Simulation summary

| Formula | Symmetry | Case | Method | Remark | Result | measured |
|---|---|---|---|---|---|---|
| NiAl3 | Cmmm | Pd substituting for Ni, 12.5% Pd | r²SCAN+rVV10 | - | N(E) within ~0.4 eV of EF 0.398 states/eV per atom | - |
| TiTaC2 | R-3m | vanadium substitutional on Ta, 1-in-8 replacement | GGA-PBEsol | - | N(E) within ~0.4 eV of EF 0.309 states/eV per atom | - |
| TaWS2Se2 | P-6m2 | As substituting for S, 12.5% As | PBE+D3(BJ) | - | N(E) within ~0.4 eV of EF 0.415 states/eV per atom | - |
| HfVO4 | I41md | - | GGA-PBE | - | N(E) within ~0.4 eV of EF 0.368 states/eV per atom; electron spin polarization in an energy window around EF 97.61 %; highest spin magnetic moment among all atomic sites 0.813 μB | - |
| gallium | Cmce | Si on a lattice site (Si_Ga), 1-in-32 replacement | GGA-PBEsol | doubtful | N(E) within ~0.4 eV of EF 0.239 states/eV per atom | - |
| TaMoS3Se | P3m1 | - | r²SCAN | doubtful | N(E) within ~0.4 eV of EF 0.334 states/eV per atom | - |
| Zr2CuSe4 | I41/amd | - | GGA-PBEsol | - | N(E) within ~0.4 eV of EF 0.381 states/eV per atom | - |
| NbW3 | Fm-3m | - | GGA-PBE | - | N(E) within ~0.4 eV of EF 0.413 states/eV per atom; Hill shear modulus 120.0 GPa; Hill-averaged Young's modulus 313.6 GPa; maximum zone-centre phonon frequency ω_max of the modelled cell 239.9 cm⁻¹; mixing energy relative to Nb and W in the Im-3m structure -70.37 meV per atom; VRH Poisson's ratio 0.307 | - |
| MoCoNi3Si7 | R3m | Sn substitutional on Si (Sn_Si) (site 5 of 7), 1-in-21 replacement | GGA-PBEsol | doubtful: it relaxed to a cell whose proportions differ from the given one's by over 8% | N(E) within ~0.4 eV of EF 0.436 states/eV per atom | - |
| InAlNSb | P3m1 | neutral Al on the Sb site (Al_Sb), supercell of 36 atoms | GGA-PBE | - | N(E) within ~0.4 eV of EF 0.228 states/eV per atom | - |
| WSiC2 | P3m1 | vanadium substitutional on W (site 2 of 2), 1-in-8 replacement | r²SCAN+rVV10 | doubtful: the cells may differ in a second way, such as a distortion that only some of them made, so their differences needn't come from the stated change | N(E) within ~0.4 eV of EF 0.343 states/eV per atom | - |
| TiNbSi4 | F222 | W substitutional on Nb (W_Nb), 1-in-6 replacement | GGA-PBEsol | - | N(E) within ~0.4 eV of EF 0.293 states/eV per atom | - |
| BiTaN2S | P-6m2 | neutral vacant N site (Va_N) (4-fold site), supercell of 30 atoms | r²SCAN | - | N(E) within ~0.4 eV of EF 0.199 states/eV per atom | - |
| NaLiHg | P-6m2 | Ag substitutional on Li (Ag_Li), 1-in-12 replacement | PBE+D3(BJ) | - | N(E) within ~0.4 eV of EF 0.444 states/eV per atom | - |
| Pt4GeSi3 | Pmc21 | neutral Pt interstitial, 32-atom cell | GGA-PBE | - | N(E) within ~0.4 eV of EF 0.254 states/eV per atom | - |
| fcc cobalt | - | - | GGA-PBE | - | N(E) within ~0.4 eV of EF 1.115 states/eV per atom; electron spin polarization in an energy window around EF -61.63 %; highest spin magnetic moment among all atomic sites 1.690 μB | Co (cubic close-packed (fcc), nanocrystalline, Fm-3m): ordered moment = 1.8 μB (film, 21.6 nm, for Co, 300 K, SQUID magnetometry) |
| NbW2MoSe8 | Pmm2 | neutral Se on the W site (Se_W) (site 1 of 2), supercell of 24 atoms | PBE+D3(BJ) | - | N(E) within ~0.4 eV of EF 0.243 states/eV per atom | - |
| CdMg4SeTe4 | R-3m | Sb substitutional on Te (Sb_Te) (next to 3 Cd and 3 Mg), 1-in-12 replacement | optB88-vdW | - | N(E) within ~0.4 eV of EF 0.207 states/eV per atom | - |
| CsOs2O6 | I41/amd | H substitutional on O (H_O), 1-in-24 replacement | GGA-PBE | - | N(E) within ~0.4 eV of EF 0.548 states/eV per atom | - |
| Nb5Se4 | I4/m | neutral Nb self-interstitial (Nb_i), supercell of 27 atoms | GGA-PBEsol | - | N(E) within ~0.4 eV of EF 0.566 states/eV per atom | - |
| Pt4Bi7Sb | R3 | - | SCAN | - | N(E) within ~0.4 eV of EF 0.286 states/eV per atom | - |
| Co5Ag2 | C2/m | - | LDA | - | N(E) within ~0.4 eV of EF 1.043 states/eV per atom; electron spin polarization in an energy window around EF -63.67 %; highest spin magnetic moment among all atomic sites 1.667 μB | - |
| VMnB4 | Pmmm | neutral Mn vacancy, 24-atom cell | GGA-PBEsol | - | N(E) within ~0.4 eV of EF 0.414 states/eV per atom; electron spin polarization in an energy window around EF 6.20 %; total magnetization of the cell 4.118 μB; highest spin magnetic moment among all atomic sites 2.017 μB | - |
| cubic double perovskite Ba2NaOsO6 | - | neutral vacant Ba site (Va_Ba), supercell of 30 atoms | r²SCAN | doubtful | N(E) within ~0.4 eV of EF 0.192 states/eV per atom; electron spin polarization in an energy window around EF 27.39 % | - |
| HfNb2MnP2 | Pmn21 | - | r²SCAN+rVV10 | - | N(E) within ~0.4 eV of EF 0.438 states/eV per atom; electron spin polarization in an energy window around EF 5.25 %; highest spin magnetic moment among all atomic sites 2.718 μB | - |
| Ti3CN2 | P-3m1 | - | LDA | - | N(E) within ~0.4 eV of EF 0.378 states/eV per atom | - |
| cupric oxide | - | atomically thin sheet | PBE+D2 | doubtful: the average over energy may be far from the value at the Fermi level itself, and can even change the other way | N(E) within ~0.4 eV of EF 0.442 states/eV per atom | - |
| Pd2PtCo3O6 | C2/m | - | LDA | - | N(E) within ~0.4 eV of EF 0.282 states/eV per atom; ΔE_mix vs. R-3m PdCoO2 and R-3m PtCoO2 1.844 meV per atom | - |
| rock-salt lutetium bismuthide | Fm-3m | Hf substitutional on Lu (Hf_Lu), 6.25% Hf-doped | GGA-PBEsol | - | N(E) within ~0.4 eV of EF 0.205 states/eV per atom | - |
| europium hexaboride | Pm-3m | neutral B self-interstitial (B_i), supercell of 28 atoms | r²SCAN+D4 | doubtful | N(E) within ~0.4 eV of EF 0.275 states/eV per atom; electron spin polarization in an energy window around EF 71.44 % | - |
| CuAu3Ag2Sn2 | Pn-3m | - | GGA-PBEsol | - | N(E) within ~0.4 eV of EF 0.243 states/eV per atom | - |
| Hf2GeSiTe2 | P-4m2 | - | GGA-PBEsol | - | N(E) within ~0.4 eV of EF 0.169 states/eV per atom | - |